[r2SCAN] Mo2RuIr5Al4 [I4/mmm], -0.8% uniaxial strain along [100]: computed Eg = 0.00 eV
[LDA] LiCoNiGe [F-43m]: DOS within ~0.4 eV of EF = 0.520 states/eV per atom
[r2SCAN] Ga4NAs3 [Pmm2]: lowest zone-center optical phonon frequency (negative if imaginary) = 73.78 cm^-1
[HSE06] monoclinic Ta2NbC2 [C2/c, #15] (remark: doubtful: it includes the strain energy of another functional's geometry): formation energy per atom = -0.73 eV atom⁻¹
[revTPSS] tetragonal Ba2BeN2 [I4/mmm, #139], -1.5% axial strain in the [100] direction: elastic strain energy = 1.251 meV/atom, uniaxial normal stress (compression negative) = -1.275 GPa
[r2SCAN] Ti3Ni2Ga [P4/mmm]: lowest zone-center optical phonon frequency (negative if imaginary) = 88.40 cm^-1
[PBEsol] HgZn4STe4 [R3m]: formation energy per atom = -0.37 eV atom⁻¹
[r2SCAN] scheelite-type calcium molybdenum oxide [I4_1/a, #88], +2% axial strain in the [001] direction: computed Eg = 3.82 eV [experiment: unstrained CaMoO4 (I41/a): band gap 3.87 eV (powder, optical band gap)]
[HSE06] tetragonal ZrCdGa2 [P4/mmm, #123]: B0 = 100 GPa
[r²SCAN-L] zinc-blende cadmium monosulfide, +1% (110) biaxial strain: elastic strain energy = 1.299 meV/atom, mean in-plane stress σ∥ (positive = tensile) = 0.842 GPa
[optPBE-vdW] tetragonal Pt2AuAl [P4/mmm, #123], with the lattice vectors of Pt2CuAl: DOS within ~0.2 eV of EF = 0.193 states/eV per atom
[PBEsol+SOC] monoclinic MoTeS4 [P2/m, #10]: DOS within ~0.2 eV of EF = 0.756 states/eV per atom, largest single-site spin moment (m_max) = 0.001 μ_B